First-principles data

ScIn4AlN6 (C2), neutral Al-on-In antisite (site 4 of 4), 36-atom cell, from the pure elements by BLYP (remark: doubtful: it includes the strain energy of another functional's geometry) => formation energy -3.72 eV
AlB₃N₄ (P4̄3m), neutral vacancy on the N sublattice, 64-atom cell by HSE => calculated widest DOS gap near the Fermi level EF 2.653 eV, calculated gap between the highest occupied and lowest unoccupied levels 0.000 eV, total spin magnetic moment of the cell 1 Bohr magnetons, maximum site-projected spin moment 0.128 Bohr magnetons
Ga₈TeSe₃S₄ (Pm), neutral Te-on-Se antisite defect (site 2 of 3), 32-atom cell, from the pure elements by r2SCAN+D3(BJ) => formation energy 0.72 eV
W6Mo (I4/mmm), (101) surface, 9.4 Å film by MS-PBEl (remark: doubtful: it includes the strain energy of another functional's geometry) => E_surf 4.11 J m⁻²
In₄As₃Sb (P4̄m2) by MS-PBEl => calculated gap between the highest occupied and lowest unoccupied levels 0.000 eV
CoNiCu₃ (Cm) by GGA-PBEsol => bulk modulus K 194 GPa
WCr₂, thin film exposing the (001) face, about 13 Å thick, with V for the outermost Cr by r²SCAN (remark: doubtful) => net magnetization 0.41 μB per atom
Ba₂SnTe₃(001) surface (C2/c), 4.5 Å film by HISS (remark: doubtful: it includes the strain energy of another functional's geometry) => E_surf 0.39 J m⁻²
epsilon-FeSi, substitutional Zn on the Fe site, 1 in 16 by BLYP => calculated gap between the highest occupied and lowest unoccupied levels 0.065 eV
Ca4Bi2AsPO12 (Cm) by r2SCANh => calculated band gap 4.55 eV
alpha-CuInSe₂ by LDA (VWN) => calculated gap between the highest occupied and lowest unoccupied levels 0.000 eV
CsAgPSe3 (P21/c), neutral Se vacancy (site 2 of 3), 24-atom cell by HSE => calculated widest DOS gap near the Fermi level EF 2.614 eV, calculated gap between the highest occupied and lowest unoccupied levels 2.614 eV [lab value: undoped CsAgPSe3 (P21/c): band gap = 2.55 eV (powder, 295 K, diffuse reflectance)]